Computed values

Pb4MgSe2Te3 (I-4m2, #119) by HSE06 hybrid DFT -> theoretical minimum direct energy gap 1.149 eV
SiO2 (Ima2), +2% biaxial strain in the (001) plane, other dimensions held by HSEsol -> theoretical minimum direct energy gap 7.403 eV [experiment: unstrained SiO2 (P42/mnm): optical gap = 8.75 eV (single crystal, 290 K, optical absorption threshold)]